Calculated properties

## TiN (P6<sub>3</sub>/mmc), starting from the NiAs-type structure
HSEsol results
density of states within about 0.2 eV of the Fermi level: 0.252 states/eV per atom
mean Fermi velocity: 5.109 10⁵ m/s

## Ti3Ir2PdAl3 (P-62m)
PBEsol results
density of states within about 0.2 eV of the Fermi level: 0.409 states/eV per atom
shear modulus (Hill average): 83.67 GPa
Young's modulus (Hill average): 217.4 GPa
elastic constant C11: 302.2 GPa
elastic constant C12: 145.4 GPa
elastic constant C13: 125.0 GPa

## TiAlSi (P-62m)
PBEsol results
bulk modulus: 133 GPa

## AgCsTe (P-6m2)
r²SCAN results
lattice constant a: 4.830 Å
lattice constant c: 5.620 Å
density: 5.388 g/cm³
mean distance to the nearest neighbour: 3.179 Å

## SnGaO<sub>3</sub> (P-31m)
r²SCAN results
density: 5.344 g/cm³
mean distance to the nearest neighbour: 1.956 Å
lattice constant a: 5.261 Å
lattice constant c: 6.130 Å
mean distance from the Sn site to its 6 nearest neighbours: 2.065 Å

## NbGaO<sub>4</sub> (I4<sub>1</sub>md)
r²SCAN results
volume: 10.9 Å³/atom
experiment: NbGaO4 (C2): volume 12.59 Å³/atom (diffraction)

## MgPt2In (P4/mmm)
HSE06 results
remark: doubtful
mean Fermi velocity: 10.70 10⁵ m/s

## RbNa2P (Fm-3m)
PBEsol results
formation energy: -0.23 eV/atom

## Ru<sub>2</sub>YLaSi<sub>2</sub> (P4mm)
PBEsol+DMFT results
largest lasting moment of a d shell in the paramagnet: 0.084 μB
largest instantaneous moment of a d shell: 1.436 μB
mass enhancement of the quasiparticles: 1.042

## Mo<sub>3</sub>TaN<sub>4</sub> (P-3m1)
r²SCAN results
formation energy: -0.63 eV/atom

## GaIn<sub>2</sub>BSb<sub>2</sub>P<sub>2</sub> (Pmm2)
LDA results
volume: 23.4 Å³/atom

## Mo<sub>2</sub>PbSrO<sub>8</sub> (I-4)
r²SCAN results
computed band gap: 3.35 eV

## beta-cristobalite SiO<sub>2</sub> (I-42d), +1% uniaxial deformation along [100]
non-SCC DFTB (tight binding) results
energy relative to the unstrained cell: 0.264 meV/atom
uniaxial stress, positive in tension: 0.603 GPa

## SnCuAsTe (R3m)
r²SCAN results
lowest optical phonon at the zone centre (negative if imaginary): 41.17 cm⁻¹

## Sn<sub>3</sub>MgO<sub>4</sub> (Pmm2)
evGW@r2SCAN results
computed band gap: 1.18 eV

## TiGeO<sub>4</sub> (Cmmm)
r²SCAN results
remark: without LO-TO splitting
highest zone-center phonon: 826 cm-1

## As4Se4Br3Cl (Cm)
rVV10 results
volume: 26.2 Å³/atom

## CoCaNaH<sub>6</sub> (F-43m)
LDA results
lowest optical phonon at the zone centre (negative if imaginary): 195.8 cm⁻¹
mean electronic relative permittivity: 4.371
long-wavelength refractive index (mean over directions): 2.091
birefringence (extraordinary less ordinary index): 0.000

## BaCaLa2O5 (Immm)
r²SCAN results
density: 5.715 g/cm³
mean distance to the nearest neighbour: 2.353 Å
lattice constant a: 4.198 Å
lattice constant b: 6.099 Å
lattice constant c: 12.14 Å
mean distance from the Ca site to its 2 nearest neighbours: 2.099 Å

## Nb<sub>3</sub>Se<sub>2</sub> (I4/mmm)
LDA results
remark: doubtful: it includes the strain energy of another functional's geometry
formation energy: -0.60 eV/atom

## Sr2Cu3O5 (Cmmm)
HSE06 results
density of states within about 0.4 eV of the Fermi level: 0.211 states/eV per atom

## W2Mo2Si7Ge (I4mm), at 4.5 GPa
r²SCAN results
remark: without LO-TO splitting
highest zone-center phonon: 448 cm-1

## GaPtLa<sub>2</sub> (P4/mmm)
WC results
remark: doubtful
density of states within about 0.2 eV of the Fermi level: 0.603 states/eV per atom

## antifluorite K<sub>2</sub>S
HSE06@PBE results
computed smallest direct gap: 3.563 eV

## Co<sub>5</sub>Ru (P-62m)
PET-OMat-S (machine-learned potential) results
formation energy: 0.09 eV/atom

## ordered ZrGa<sub>0.5</sub>Al<sub>1.5</sub> (R-3m)
HSE06 results
lowest optical phonon at the zone centre (negative if imaginary): 117.5 cm⁻¹

## In<sub>4</sub>MgAgLa (P4/mmm)
WC results
remark: without LO-TO splitting
highest zone-center phonon: 207 cm-1

## RbNaZn2P2 (P4mm)
HSE06 results
formation energy: -0.45 eV/atom

## Ti5Re3 (P4/mmm)
PBEsol results
remark: without LO-TO splitting
highest zone-center phonon: 330 cm-1

## Ag<sub>5</sub>Fe<sub>4</sub> (I4/mmm), lattice fixed to that of Fe<sub>4</sub>Pt<sub>5</sub>
r²SCAN results
magnetic moment: 1.25 μB/atom

## Sn<sub>2</sub>SrSbAs (C2/m)
optB88-vdW results
energy of mixing from SrSn2Sb2 and SrSn2As2 in the R-3m structure: 15.99 meV/atom

## Bi<sub>3</sub>O<sub>4</sub>Br (P4/mmm)
LDA results
electron effective mass: 0.24 m_e